DFT results

crystal & symmetry & case & experimental value & functional & cell volume per atom [Å^3/atom] \\
\hline
SrFeN2 & Cmce, #64 & +1.5% isotropic strain within the (100) plane & - & PBEsol & 13.8 \\
brookite (titania) & - & - & volume 10.72 Å³/atom (diffraction) & GFN1-xTB (tight binding) & 9.6 \\
Hf5Se4 & I4/m, #87 & - & - & r²SCAN & 21.2 \\
Ca2MnI6 & P-31m & at 2 GPa & - & rev-vdW-DF2 & 34.2 \\
Ba2Cu2PAs & P-6m2 & -3% biaxial strain in the (10-10) plane & - & PBEsol & 22.4 \\
Au4InSn2Sb & Pmm2 & - & - & PET-OMat-S (machine-learned potential) & 22.7 \\
Ca2NiPdO6 & R3, #146 & - & - & PET-MAD-S 1.6 (machine-learned potential) & 11.9 \\
Li5AgSe4 & C2/m, #12 & - & - & PBEsol+D3 & 21.3 \\
La4Ir3Ge & Pmm2, #25 & P = 3 GPa & - & PBEsol & 23.1 \\
TaAs2 & C2/m & +3% uniaxial strain along [010] & - & PET-OMAD-S (machine-learned potential) & 18.0 \\
C3I3As3 & R-3c, #167 & P = 3 GPa & - & r²SCAN+D3(BJ) & 25.5 \\
BaAu3Ni2 & P6/mmm, #191 & - & - & PBEsol & 18.5 \\
CaAuAs & P6_3mc, #186 & - & - & SevenNet-l3i5 (machine-learned potential) & 22.9 \\
HgZn3Se2Te2 & Pmm2, #25 & - & - & PET-OMat-S+D3(BJ) (machine-learned potential) & 27.0 \\
NaCl-type barium monoxide & - & - & - & N12 & 20.8 \\
Na2Zn2GeSn & P-6m2, #187 & - & - & r²SCAN & 21.2 \\
Mg3SnSe2Te2 & P4/mmm, #123 & - & - & PBEsol & 24.9 \\
Rb2InGaAs2O & Cm, #8 & P = 1 GPa & - & r²SCAN & 25.4 \\
InAl3P3Sb & Pmm2, #25 & - & - & PET-MAD-S 1.6 (machine-learned potential) & 23.8 \\
CdHg5S2Se4 & P1 & - & - & PBEsol & 27.7 \\
Hf2Mo & C2/m & - & - & HSE06 & 19.9 \\
ZrTiTa2N4 & Pmm2, #25 & - & - & PET-OMAD-S (machine-learned potential) & 10.5 \\
CdCN2 & R-3m & -1.6% biaxial strain in the (0001) plane & unstrained CdCN2 (R-3m): volume 13.10 Å³/atom (diffraction) & PBEsol & 12.8 \\
RhAg7 & Fm-3m, #225 & - & - & r²SCAN & 16.7 \\
CrCo3S4 & P-43m & - & - & optB88-vdW & 16.8 \\
Ta2MoCo9 & R3m, #160 & - & - & r²SCAN & 11.5 \\
Nb2V3Fe & R-3m, #166 & - & - & r²SCAN & 14.5 \\
In4AlP4As & R3m, #160 & +1% isotropic strain within the (11-20) plane & - & HSE06 & 25.4 \\
CsRb3P2Br10 & Pmm2, #25 & - & - & MACE-MPA-0 (machine-learned potential) & 39.7 \\
Cd5ZnS2Te4 & Cm & -1.5% biaxial strain in the (001) plane & - & Stillinger-Weber (force field) & 29.2 \\
Pb3WO6 & Fm-3m, #225 & P = 1.5 GPa & - & r²SCAN & 15.7 \\
TaFeN4 & P2_12_12, #18 & - & - & HSEsol & 8.7 \\